Simulation summary

* MgZnO2 (Cmmm), +0.8% biaxial strain in the (001) plane: vdW-DF-cx+U volume 12.2 A^3/atom
* Co2CuAg (P3m1): PET-OMat-S (machine-learned potential) B0 141 GPa
* rhombohedral Li2TiWF12 (lithium titanium tungsten fluoride) (R-3m, #166), +1.5% biaxial strain parallel to (0001): LDA (remark: doubtful) reciprocal of the direction-averaged inverse hole effective mass 5.958 m_0
* TiReS4 (P-6m2): LDA density of states within about 0.2 eV of the Fermi energy 0.705 states/eV per atom
* ZrSiS (P4/nmm): RPBE lowest q = 0 optical phonon frequency ν_opt (minus sign if imaginary) 127.3 1/cm
* tetragonal CaYPS (P4/mmm, #123), in the unit cell of CaYAsS: SevenNet-0 (machine-learned potential) G_VRH 32.73 GPa, E_Hill 82.06 GPa, elastic constant C11 96.91 GPa, elastic constant C12 39.59 GPa, elastic constant C13 29.48 GPa, elastic constant C33 108.7 GPa
* GeSnS2Se2, two-dimensional crystal: r2SCAN E_vac − E_CBM 5.55 eV
* trigonal Zn3S2Te (P3m1, #156): WC formation energy from the elements -0.63 eV atom⁻¹
* hexagonal La4TiCAs4 (P-6m2, #187), at a pressure of 4 GPa: PBEsol (remark: doubtful) density of states within about 0.2 eV of the Fermi energy 0.329 states/eV per atom
* cubic LaB6 (lanthanum boride) (Pm-3m, #221), at a pressure of 8 GPa: PBEsol calculated energy band gap 0.00 eV
* rutile (TiO2), uniaxially strained by +1% along [001]: GFN1-xTB (tight binding) volume 9.3 A^3/atom; vs measured: unstrained TiO2 (P42/mnm): volume = 10.41 Å³/atom (diffraction)
* δ′-Ti2N, +1.5% biaxial strain parallel to (001): PBE volume 13.0 A^3/atom; vs measured: unstrained Ti2N (I41/amd): volume = 12.58 Å³/atom (diffraction)
* La2ZnSiO6 (P4/mmm): MACE-MPA-0+D3(BJ) (machine-learned potential) lowest q = 0 optical phonon frequency ν_opt (minus sign if imaginary) -132.4 1/cm
* trigonal In3B3N5P (P3m1, #156): r²SCAN+rVV10 density 5.807 g cm⁻³, average nearest-neighbor distance 1.771 Å, cell parameter a 2.923 Å, c 18.47 Å, mean first-shell distance at the In site 2.078 Å
* TaWMo2Si8 (Cmm2), at 6 GPa: PBE+rVV10L volume 13.4 A^3/atom
* tetragonal Li2ZnSnSe4 (lithium zinc tin selenide) (I-4, #82), +2% biaxial strain parallel to (001): PBE (001) out-of-plane strain -2.454 %
* CaCdHg6S8 (P-42m), at 2 GPa: GLLB-SC CBM effective mass 0.11 m_0
* rhombohedral Ge4Si (R-3m, #166): PBEsol θD^el 388.6 K
* Li3As (P63/mmc): PET-OMat-S (machine-learned potential) volume 16.1 A^3/atom; vs measured: volume = 16.27 Å³/atom (diffraction)
* tetragonal BaSrTi2O6 (barium strontium titanium oxide) (P4/mmm, #123), (001) biaxial strain, ε∥ = +3%, ε⊥ = 0: PBE calculated energy band gap 1.58 eV; vs measured: Ba0.5Sr0.5TiO3 (alloy, Pm-3m): optical gap = 3.05 eV (film, spin-coated at 5500 rpm on Si(100), annealed 850 C, reflectance Tauc plot)
* MnBi2Te4 (manganese bismuth telluride), two-dimensional crystal: r2SCAN E_vac − E_CBM 4.00 eV
* CuPt-ordered GaAlAs2 (R3m), +2.4% uniaxial strain along [0001]: PET-OMAD-S (machine-learned potential) volume 23.2 A^3/atom
* tetragonal Sr-Mn-Re-Pb compound Sr2MnRePb4 (I-4m2, #119): r²SCAN+rVV10 density of states within about 0.2 eV of the Fermi energy 0.671 states/eV per atom, near-EF spin polarization -32.37 %, maximum local spin moment 3.900 Bohr magnetons
* orthorhombic Ni2MoWSi8 (nickel molybdenum tungsten silicide) (C222, #21): MACE-MPA-0 (machine-learned potential) (remark: doubtful: it relaxed to a cell whose proportions differ from the given one's by over 8%) formation energy from the elements -0.12 eV atom⁻¹
* orthorhombic HgMnF3 (mercury manganese fluoride) (Cmcm, #63): PBE+U volume 17.0 A^3/atom
* tetragonal LuNbO4 (lutetium niobium oxide) (I4_1/amd, #141): r²SCAN+rVV10 CBM effective mass 1.03 m_0
* tetragonal Ga3AlAs4 (gallium aluminum arsenide) (I-42m, #121), uniaxially strained by +1% along [100]: GFN1-xTB (tight binding) lowest q = 0 optical phonon frequency ν_opt (minus sign if imaginary) 59.12 1/cm
* orthorhombic Ir-Pt compound IrPt2 (Immm, #71), (001) biaxial strain, ε∥ = +3%, ε⊥ = 0: LDA mean Fermi velocity ⟨vF⟩ 3.287 10⁵ m/s
* monoclinic In2Ga3AlN6 (indium gallium aluminum nitride) (Cm, #8), +0.75% biaxial strain parallel to (100): GFN1-xTB (tight binding) E(ε) − E(0) 0.854 meV/atom, avg. in-plane stress (+ = tension) 1.277 GPa
* alpha-cristobalite SiO2 (P41212), +3.38% shear strain between [110] and [001]: non-SCC DFTB (tight binding) E(ε) − E(0) 3.417 meV/atom, shear stress τ 2.402 GPa
* tetragonal Zr3TiO8 (zirconium titanium oxide) (P-4m2, #115): revPBE calculated minimum vertical band gap 2.294 eV
* cubic CdF2, -3.6% biaxial strain parallel to (001): HSE06@PBE calculated minimum vertical band gap 5.517 eV; vs measured: unstrained CdF2 (Fm-3m): smallest direct gap = 8.4 eV